First-principles data

Compound  Space group  Case  Method  Remark  Result  measured
ordered SrCd<sub>0.5</sub>Zn<sub>0.5</sub>OS  P3m1, trigonal  -  TASK  -  directional harmonic mean hole mass ⟨1/m<sub>h</sub>*⟩⁻¹ 0.727 m0  -
Ca2MnI6  P-31m  -  DFT-HSE06  -  net magnetic moment μ 0.56 μB per atom  -
Al<sub>7</sub>NiRh<sub>2</sub>Ru<sub>4</sub>  C2/m, monoclinic  external pressure of 3 GPa  DFT-PBEsol  -  atomic volume 12.8 Å^3/atom  -
C<sub>14</sub>H<sub>12</sub>N<sub>2</sub>O<sub>4</sub>  P-1, triclinic  external pressure of 3 GPa  DFT (LDA)  doubtful  electron effective mass m* 3.51 m0  -
Cu<sub>2</sub>MnB<sub>4</sub>  Immm, orthorhombic  -  DFT (LDA)  -  atomic volume 7.9 Å^3/atom  -
ε1-tricopper germanide  Pmmn, orthorhombic  -  SOGGA11  -  computed bandgap 0.00 eV  -
Al<sub>3</sub>PtTi<sub>2</sub>  R-3m, rhombohedral  -  DFT-r2SCAN  -  formation energy per atom -0.73 eV per atom  -
BaCa3S4  Cmmm  -  MACE-MPA-0 (machine-learned potential)  -  atomic volume 26.1 Å^3/atom  -
Co2Pt2Cu3  C2/m  -  DFT-r2SCAN  -  a 11.10 Å; b-axis length 2.672 Å; length of lattice vector c 6.454 Å; mass density 12.99 g/cm3; mean nearest-neighbour distance 2.554 Å; β angle of the conventional unit cell 111.1 deg  -
C13H12N2O2  P-1  -  r²SCAN+D3(BJ)  -  atomic volume 9.2 Å^3/atom  volume 10.06 Å³/atom (298 K, diffraction)
C14H14Cl2N2OZn  P-1  at 2 GPa  DFT-r2SCAN  doubtful  directional harmonic mean hole mass ⟨1/m<sub>h</sub>*⟩⁻¹ 1.781 m0  -
ordered Mg<sub>2</sub>Sn<sub>0.5</sub>Si<sub>0.5</sub>O<sub>4</sub>  P3m1, trigonal  -1% [1-100] uniaxial strain  DFT (LDA)  -  electron effective mass m* 0.42 m0  -
CaSO  Imm2, orthorhombic  -  evGW0@r²SCAN  -  computed bandgap 3.66 eV  -
ZnSrGe<sub>2</sub>O<sub>6</sub>  R-3, rhombohedral  -  MACE-MPA-0 (machine-learned potential)  -  G<sub>VRH</sub> 47.02 GPa; E<sub>VRH</sub> 122.9 GPa; C<sub>11</sub> 239.5 GPa; C<sub>12</sub> 97.73 GPa; C<sub>13</sub> 36.00 GPa; C<sub>33</sub> 170.4 GPa  -
Sc<sub>4</sub>Pb<sub>2</sub>BaO<sub>9</sub>  R-3m, rhombohedral  -  DFT-PBEsol  -  formation energy per atom -2.89 eV per atom  -
MoW<sub>5</sub>Nb  Fmm2, orthorhombic  +1% (010) biaxial strain  DFT-r2SCAN  -  a 3.210 Å; b-axis length 4.461 Å; length of lattice vector c 31.88 Å; mass density 16.12 g/cm3; mean nearest-neighbour distance 2.748 Å; shortest W nearest-neighbour distance 2.748 Å  -
CdTi<sub>4</sub>SiC<sub>2</sub>  P-6m2, hexagonal  -  DFT-HSE06  -  electronic DOS in a window of about ±0.2 eV centered on the Fermi energy 0.303 states/eV per atom  -
Sr2CaSn3O9  Pm  -  DFT-r2SCAN  -  formation energy per atom -2.48 eV per atom  -
ordered RbCuS<sub>0.5</sub>Te<sub>0.5</sub>  Amm2, orthorhombic  -  DFT-PBEsol  -  atomic volume 33.2 Å^3/atom  -
brookite TiO2  Pbca  +1.8% shear strain between [001] and [100]  optPBE-vdW  -  computed bandgap 2.28 eV  unstrained TiO2 (brookite, Pbca): band gap 3.2 eV (direct)
PtP  R-3m, rhombohedral  -3% (0001) biaxial strain  DFT-PBEsol  -  computed bandgap 0.00 eV  -
WPt5  P4/mmm  -  OFR2  -  computed bandgap 0.00 eV  -
Pt5NiAs  P4/mmm  -  DFT-HSE06  -  electronic DOS in a window of about ±0.4 eV centered on the Fermi energy 0.361 states/eV per atom; highest spin moment of any atom 1.663 Bohr magnetons  -
cubic potassium manganese trichloride  -  -3% equibiaxial strain in (111), other strain components zero  DFT-PBEsol  doubtful  electron effective mass m* 2.24 m0  -
AgK<sub>2</sub>  P6/mmm, hexagonal  -  DFT-r2SCAN  -  atomic volume 37.9 Å^3/atom  -
HfV2N  Cmmm  on the lattice of HfTi2N  BLYP  -  net magnetic moment μ 0.11 μB per atom  -
Zr3V3Ir2  Pmm2  -  DFT-HSE06  -  computed bandgap 0.00 eV  -
HfSn3S7Se  R3m  -  DFT-r2SCAN  doubtful  directional harmonic mean hole mass ⟨1/m<sub>h</sub>*⟩⁻¹ 1.171 m0  -
Al<sub>2</sub>Cu<sub>3</sub>CoHf<sub>2</sub>  P3m1, trigonal  -0.8% [11-20] uniaxial strain  DFT-r2SCAN  -  atomic volume 14.7 Å^3/atom  -
Ba<sub>3</sub>GeS<sub>4</sub>  P4/mmm, tetragonal  -  DFT (LDA)  -  electron effective mass m* 0.27 m0  -
ordered Mg<sub>0.5</sub>Zn<sub>0.5</sub>Sc<sub>2</sub>Se<sub>4</sub>  F-43m, cubic  +0.5% (001) biaxial strain  DFT-r2SCAN  -  mass density 4.367 g/cm3; mean nearest-neighbour distance 2.569 Å; shortest Se nearest-neighbour distance 2.494 Å; d<sub>max</sub> from Se to its first coordination shell 2.731 Å; out-of-plane strain ε<sub>⊥</sub> for the (001) orientation -0.608 %  -
CrCu<sub>2</sub>Se<sub>4</sub>  P-42m, tetragonal  -  rev-vdW-DF2  -  a 5.390 Å; length of lattice vector c 5.385 Å; mass density 5.252 g/cm3; mean nearest-neighbour distance 2.309 Å  -